Calculated properties

[vdW-DF] β-Si3N4 (space group P63/m), started as P63: volume = 10.9 Å³/atom; vs observed: volume = 10.40 Å³/atom (295 K, diffraction)
[PET-OMat-S (machine-learned potential)] TiV2NbO8 (space group Cmmm), -1.5% biaxial strain in the (001) plane: energy relative to the unstrained cell = 4.413 meV/atom, mean in-plane stress, positive in tension = -4.208 GPa
[LAK] RuHfPb2O6 (space group P4/mmm), at 5 GPa: net moment = 0.20 μB/atom
[r2SCAN] B4N3P (space group Pmm2): mean electron mass = 0.61 m_e
[r2SCAN] BiNaSe2 (space group R-3m), on the lattice of AgBiSe2: mean distance to the nearest neighbour = 2.916 Å, mean distance from the Na site to its 6 nearest neighbours = 2.913 Å
[PBEsol+D3] Al4TeSe2S (space group P3m1): computed smallest direct gap = 0.963 eV
[HSE06@PBE] ZnMgO2 (space group Pmn21), -3% uniaxial strain along [010]: computed band gap = 3.59 eV; vs observed: Mg0.5Zn0.5O (alloy): band gap = 4.5 eV (film)
[SevenNet-0 (machine-learned potential)] ZrNbO4 (space group P-4m2): volume = 11.4 Å³/atom
[LDA] NbTa3C4 (space group Pmm2): volume = 11.1 Å³/atom
[PET-MAD-S 1.6 (machine-learned potential)] rock salt ZrC: bulk modulus = 210 GPa; vs observed: bulk modulus = 206 GPa (298 K)
[SCAN] HfC (space group P63mc): computed band gap = 1.02 eV
[PET-OMat-S (machine-learned potential)] VRb2CS (space group P-6m2): lowest optical phonon at the zone centre (negative if imaginary) = -38.17 cm⁻¹
[LDA] GaInAsP (space group Pmm2): lowest optical phonon at the zone centre (negative if imaginary) = 65.75 cm⁻¹
[r2SCAN] Mg4TeSe3 (space group R3m): mean electron mass = 0.21 m_e
[PW91] ZnCd3 (space group Pm-3m): volume = 21.1 Å³/atom
[CHGNet 0.3.0+D3(BJ) (machine-learned potential)] Hf2SSe3 (space group P-3m1), -1% biaxial strain in the (0001) plane: energy relative to the unstrained cell = 1.083 meV/atom, mean in-plane stress, positive in tension = -0.754 GPa
[PET-MAD-S 1.6 (machine-learned potential)] monoclinic CsH2PO4 (space group P21/m), -1.5% biaxial strain in the (001) plane: energy relative to the unstrained cell = 1.346 meV/atom, mean in-plane stress, positive in tension = -1.027 GPa
[revPBE] PbCdSe2 (space group R3m) (remark: doubtful): hole mass (harmonic mean over directions) = 0.718 m_e
[PET-OMat-S (machine-learned potential)] PbBeS2 (space group P4/mmm): bulk modulus = 62 GPa
[PBEsol] Ba8As4OH2 (space group I4/mmm), -0.5% uniaxial strain along [001]: mean transverse strain = 0.099 %
[r2SCAN] Ge7Si (space group Cmm2), -1% biaxial strain in the (001) plane: energy relative to the unstrained cell = 2.880 meV/atom, mean in-plane stress, positive in tension = -1.910 GPa
[PBEsol] CaH2O2, two-dimensional (2D) nanosheet: lowest optical phonon at the zone centre (negative if imaginary) = 246.1 cm⁻¹
[PBEsol] Y2Sc2InN5 (space group R3m), +0.5% biaxial strain in the (0001) plane: computed smallest direct gap = 1.169 eV
[PBEsol] hexagonal Na3Sb (space group P63/mmc): mean electron mass = 0.07 m_e
[PBEsol] beta-cristobalite SiO2 (space group Fd-3m), at 4.5 GPa (remark: doubtful): hole mass (harmonic mean over directions) = 1.524 m_e
[rVV10] MoVSSe3 (space group P3m1): density = 5.615 g/cm³, mean distance to the nearest neighbour = 2.505 Å, lattice constant a = 3.330 Å, lattice constant c = 12.80 Å, mean distance from the V site to its 6 nearest neighbours = 2.516 Å
[PBE] HfZr2NbO8 (space group Pmm2): longest distance from O to its first shell of neighbours = 2.076 Å
[LDA] CsCl-type RuZr, +2.4% biaxial strain in the (001) plane, other dimensions held: density of states within about 0.2 eV of the Fermi level = 0.338 states/eV per atom, mean Fermi velocity = 6.406 10⁵ m/s, energy relative to the unstrained cell = 27.81 meV/atom, mean in-plane stress, positive in tension = 10.83 GPa
[PBE] Cu2Co3 (space group C2/m), -0.8% biaxial strain in the (100) plane: density of states within about 0.2 eV of the Fermi level = 1.014 states/eV per atom, spin polarisation near the Fermi level = -68.52 %, largest spin moment on one atom = 1.592 μB
[PBE] Al10Fe2Sc (space group Cmcm): net moment = 0.00 μB/atom
[PBEsol] W4K3N12 (space group Im-3m), at 8 GPa: density of states within about 0.4 eV of the Fermi level = 0.703 states/eV per atom
[rev-vdW-DF2] Mo2W2Se3Te5 (space group P3m1), +1.12% shear strain between [1-100] and [0001] (remark: doubtful): mean electron mass = 0.58 m_e